Computed values

LDA run on cubic indium germanate, (001) plane strained biaxially by +2% finished: cell volume per atom = 10.6 Å3/atom [experiment: unstrained In2Ge2O7 (C2/m): volume 12.54 Å³/atom (diffraction)]
r2SCAN run on monoclinic VTaO5 (P2/m, #10), pressure: 2.5 GPa finished: cell volume per atom = 12.3 Å3/atom [experiment: VTaO5 (Pnma) at ambient pressure: volume 16.19 Å³/atom (diffraction)]
MACE-MPA-0 (machine-learned potential) run on tetragonal Sn3CdPb2Te6 (P4/mmm, #123), +1% strain applied along the [110] axis finished: cell volume per atom = 33.3 Å3/atom
GFN1-xTB (tight binding) run on AlB3N4 (Pmm2) (remark: doubtful: it relaxed to a cell whose proportions differ from the given one's by over 8%) finished: cell volume per atom = 11.5 Å3/atom
PBE run on In3Al2As5 (Cm), -1.5% biaxial strain in the (100) plane finished: cell volume per atom = 26.4 Å3/atom
CHGNet 0.3.0 (machine-learned potential) run on hexagonal Co2Mg9Ca (P6/mmm, #191), -0.8% strain applied along the [1-100] axis finished: cell volume per atom = 21.9 Å3/atom
LDA run on tetragonal Ag2Ni (I4/mmm, #139) finished: cell volume per atom = 14.1 Å3/atom
PET-MAD-S 1.6 (machine-learned potential) run on monoclinic GaCuSSe (Cc, #9), (100) plane strained biaxially by -2.4% finished: cell volume per atom = 19.5 Å3/atom
PBE run on BaMgB8 (Pmn21) finished: cell volume per atom = 10.8 Å3/atom
PBEsol run on monoclinic V2TiHfN4 (P2/m, #10), (001) plane strained biaxially by +2% finished: cell volume per atom = 9.6 Å3/atom
PET-OMat-S (machine-learned potential) run on monoclinic SnLi4CO6 (C2, #5), pressure: 16 GPa finished: cell volume per atom = 9.1 Å3/atom
SevenNet-0 (machine-learned potential) run on CsCl-type AuLu, (001) plane strained biaxially by +3% finished: cell volume per atom = 22.4 Å3/atom [experiment: unstrained AuLu (Pm-3m): volume 21.35 Å³/atom (diffraction)]
GFN1-xTB (tight binding) run on rhombohedral ordered Ge0.2Si0.8 (R-3m, #166), +0.75% strain applied along the [1-100] axis finished: cell volume per atom = 22.5 Å3/atom
EAM (force field) run on TaW6 (I4/mmm) finished: cell volume per atom = 16.1 Å3/atom
WC run on rock-salt KBr (Fm-3m) finished: cell volume per atom = 35.5 Å3/atom [experiment: volume 35.69 Å³/atom (diffraction)]
PET-OMat-S (machine-learned potential) run on trigonal In2Ni (P-3m1, #164) finished: cell volume per atom = 19.6 Å3/atom
MACE-MPA-0 (machine-learned potential) run on NaWO3 (Pm-3m) finished: cell volume per atom = 12.5 Å3/atom [experiment: volume 11.50 Å³/atom (diffraction)]
PBE+D3 run on In2PAs (P-4m2), +2% uniaxial strain along [100] finished: cell volume per atom = 28.0 Å3/atom
PBEsol run on monoclinic Ta2ZrC3 (P21/m, #11), -0.5% strain applied along the [001] axis finished: cell volume per atom = 11.4 Å3/atom
PBE run on tetragonal AlGaAg2S4 (I-4, #82) finished: cell volume per atom = 21.9 Å3/atom
LDA run on monoclinic HfBaH6 (C2/m, #12) finished: cell volume per atom = 9.0 Å3/atom
PBE run on monoclinic ordered Ge0.8125Si0.1875 (Cm, #8), -1.5% strain applied along the [010] axis finished: cell volume per atom = 23.0 Å3/atom
SevenNet-0+D3(BJ) (machine-learned potential) run on monoclinic arsenic triselenide (P21/c, #14) finished: cell volume per atom = 23.4 Å3/atom [experiment: volume 25.93 Å³/atom (diffraction)]
PBEsol run on orthorhombic PbSnO3 (Amm2, #38), (001) plane strained biaxially by -2.4% finished: cell volume per atom = 13.4 Å3/atom [experiment: unstrained PbSnO3 (Fd-3m): volume 15.39 Å³/atom (diffraction)]
MACE-MPA-0 (machine-learned potential) run on orthorhombic Mo2Ta3C5 (Immm, #71), (100) plane strained biaxially by +1% finished: cell volume per atom = 11.1 Å3/atom
PET-OMat-S (machine-learned potential) run on Ruddlesden-Popper ZrSr2O4, (001) plane strained biaxially by -4.5% finished: cell volume per atom = 14.8 Å3/atom
PBEsol run on Pb3SnTi2O9 (Pm) finished: cell volume per atom = 12.9 Å3/atom
rev-vdW-DF2 run on tetragonal PbSnSeTe (P4/mmm, #123), +3% strain applied along the [001] axis finished: cell volume per atom = 33.1 Å3/atom
MACE-MPA-0 (machine-learned potential) run on monoclinic ZrZnTl2S4 (C2/m, #12) finished: cell volume per atom = 24.0 Å3/atom
LDA run on tetragonal Pb2Na2Cl3I3 (P-4m2, #115), pressure: 0.5 GPa finished: cell volume per atom = 37.6 Å3/atom
PBE run on tetragonal TaBiSr2O6 (P4/mmm, #123) finished: cell volume per atom = 15.6 Å3/atom
GFN1-xTB (tight binding) run on tetragonal AlIn5P6 (P-4m2, #115), pressure: 3 GPa finished: cell volume per atom = 24.6 Å3/atom